DFT results

chalcopyrite ZnSiAs2 (I-42d) by r²SCAN+rVV10 => density 4.76 g/cm³, energy above competing phases -112 meV/atom, cohesive energy 3.42 eV/atom; vs measured: density = 4.7 g/cm³ (chalcopyrite)
ZnPtO$_3$ (R$\bar{3}$, no. 148) by r²SCAN+rVV10 => shear modulus 45 GPa, Young's modulus 124 GPa
Ti$_2$TaAlC$_2$ (P6$_3$/mmc, no. 194) by isotropic Eliashberg theory in r²SCAN => superconducting temperature by isotropic Eliashberg theory 0.0 K
BaHfN$_2$ (P4/nmm, no. 129) by DFT (r2SCAN) => lattice thermal conductivity in its best direction at 300 K by the Boltzmann equation in r2SCAN 7.56 W/(m K)
Hf$_6$CoAl$_2$ (P$\bar{6}$2m, no. 189) by DFT (r2SCAN) => shear modulus 70 GPa, Young's modulus 177 GPa
MgNiF$_6$ (Fm$\bar{3}$m, no. 225) by DFT (r2SCAN) => density 3.13 g/cm³, energy above competing phases 53 meV/atom, cohesive energy 3.90 eV/atom
MgSiAsP (I2$_1$2$_1$2$_1$, no. 24) by r²SCAN+rVV10 => density 3.00 g/cm³, energy above competing phases 4 meV/atom, cohesive energy 3.77 eV/atom
MgGe(BO$_3$)$_2$ (R$\bar{3}$, no. 148) by DFT (r2SCAN) => volume 8.7 Å³/atom
Ag$_2$MgSiTeSe$_3$ (Cm, no. 8) by hybrid DFT (HSE06) => theoretical band gap 1.55 eV
MgMnO4 (Cmcm) by r²SCAN+U => largest atomic moment 0.96 μB, magnetisation 0.16 T, size of the spin polarisation at Fermi level 100 %, lead of parallel spins over the best other order 15 meV per magnetic atom
TiGeO$_3$ (R$\bar{3}$, no. 148) by r²SCAN+U+rVV10 => formation energy -2.45 eV/atom
ZrNi$_4$Pt (F$\bar{4}$3m, no. 216), gap: HSE06 by r²SCAN, with independent particles => thickness for an optical density of 3 at 193 nm 50 nm, film's refractive index n at 193 nm 1.31, film's extinction coefficient k at 193 nm 2.20
In$_2$AlN$_3$ (Cmc2$_1$, no. 36) by r²SCAN+rVV10 => bulk modulus 166 GPa
Be$_3$Si$_9$B$_{36}$C (R3m, no. 160) by DFT (r2SCAN) => shear modulus 129 GPa, Young's modulus 306 GPa
Zn2SiSe4 (I-4), (103) surface by r²SCAN+rVV10 (remark: may be polar) => surface energy 0.68 J/m2
La$_3$MoO$_6$ (R$\bar{3}$, no. 148) by r²SCAN+U => lowest optical vibration at Γ 81 cm⁻¹
Li$_2$Cu$_5$Si$_4$O$_{14}$ (P$\bar{1}$, no. 2) by r²SCAN+U (remark: with a line 93% as strong at 983 cm⁻¹) => strongest infrared line 902 cm⁻¹
Li7NbO6 (P1) by DFT (r2SCAN) => shear modulus 63 GPa, Young's modulus 156 GPa
NiNbO$_4$ (I4$_1$md, no. 109) by DFT (r2SCAN) => shear modulus 89 GPa, Young's modulus 231 GPa
Nd$_3$CuGeS$_7$ (P6$_3$, no. 173) by an optimally tuned hybrid (PBE-based) (remark: 4f levels left out) => theoretical excess of the least direct gap over the band gap, by the optimally tuned hybrid 0.22 eV, tuned share of exact exchange at short range 27.7 %, spread of the Wannier function that it's tuned on 2.48 Å²
Al2Ge2O7 (C2/c), compare: mixture by DFT (PBEsol) => volume in PBEsol 11.55 Å³ per atom, formation energy in PBEsol -2.310 eV per atom; vs measured: volume = 11.39 Å³/atom (diffraction)
Ca$_4$Ti$_3$O$_{10}$ (Pbca, no. 61) by hybrid DFT (HSE06) => volume 11.6 Å³/atom
Gd$_2$W$_2$O$_9$ (P2$_1$/c, no. 14) by r²SCAN+U => formation energy -2.94 eV/atom; vs measured: formation enthalpy = -3795 kJ/mol (298 K)
Hf$_3$WN$_6$ (Cmc2$_1$, no. 36) by an optimally tuned hybrid with spin-orbit coupling => theoretical band gap 2.56 eV
Fe$_2$CuGe$_2$ (Pmma, no. 51), (101) slab by DFT (r2SCAN) => surface energy 1.52 J/m2
Pr3SbTe2 (Immm), wavelength: 633, thickness: 10 by DFT (PBEsol) => least plasma energy over polarisations 4.45 eV, ratio of the second-greatest to the greatest of the three principal plasma energies 0.94, reflectance at 633 nm 28 %, plasmonic quality −ε1/ε2 at 633 nm 0.00, lightness L* 63, redness a* -3
Ag$_2$MnSiS$_4$ (I$\bar{4}$, no. 82), (101) slab by DFT (r2SCAN) => surface energy 0.46 J/m2
NdHfSbO$_6$ (P312, no. 149), (0001) slab by DFT (r2SCAN) => surface energy 1.21 J/m2
Zn$_4$Se$_3$S (P$\bar{4}$3m, no. 215) by DFT (r2SCAN) => shear modulus 31 GPa, Young's modulus 81 GPa
ZnCN$_2$ (I$\bar{4}$2d, no. 122) by DD-RSH-CAM with spin-orbit coupling => theoretical band gap 6.27 eV; vs measured: band gap = 4.32 eV (indirect gap)
LaCu$_3$ (Cmcm, no. 63) by DFT (r2SCAN) => volume 17.6 Å³/atom
PbZr$_2$O$_6$ (P$\bar{3}$1m, no. 162) by DFT (r2SCAN) => density 6.86 g/cm³, energy above competing phases 143 meV/atom, cohesive energy 6.14 eV/atom